Computed values

At the DFT (LDA) level, ordered CdSe0.5S0.5 (P-4m2, No. 115) (remark: doubtful: it includes the strain energy of another functional's geometry) shows a mixing energy relative to CdS and CdSe in the F-43m structure of 5.762 meV atom⁻¹.
According to B3LYP, ordered AlAs0.5P0.5 (P-4m2, No. 115) (remark: doubtful: it includes the strain energy of another functional's geometry) has a mixing energy relative to AlAs and AlP in the F-43m structure of 8.444 meV atom⁻¹.
According to r²SCAN+D3(BJ), the neutral Se_S defect (site 3 of 3) in WMoS3Se (P3m1, No. 156) (24-atom supercell) has a mean radial displacement of the defect's first coordination shell (positive outward) of 0.025 angstrom and a maximum host-atom displacement of 0.026 angstrom.
At the DFT (LDA) level, molybdenum (Mo) shows a cell length a of 3.110 angstrom, a ρ_calc of 10.59 g/cc, a mean nearest-neighbour (NN) spacing of 2.693 angstrom and a smallest interatomic separation of 2.693 angstrom. As measured, Mo (Im-3m) has a = 3.147 Å (body-centred cubic) and a density of 10.22 g/cm³ (at STP).
According to MACE-MPA-0 (machine-learned potential), ordered Zn0.5Cd0.5Te (Pmc21, No. 26) has a mixing energy relative to CdTe and ZnTe in the P63mc structure of 7.355 meV atom⁻¹.
According to DFT (LDA), the (110) face of FeCo2Ni (P4/mmm, No. 123) (film thickness 5.2 Å) (remark: doubtful: it includes the strain energy of another functional's geometry) has a surface formation energy of 3.4 J/m².
According to MEAM (force field), the (111) face of cobalt (Co) (Fd-3m, No. 227) (film thickness 13.2 Å) has a surface formation energy of 1.9 J/m². In the lab, Co (Fm-3m) shows a mean surface energy of 2.282 J/m² (high temperature, near melting point).
According to DFT (r2SCAN), SiGe5C4 (Cm) (remark: doubtful: it includes the strain energy of another functional's geometry) has a mixing energy relative to Si3C2 and Ge3C2 in the Cm structure of 52.93 meV atom⁻¹.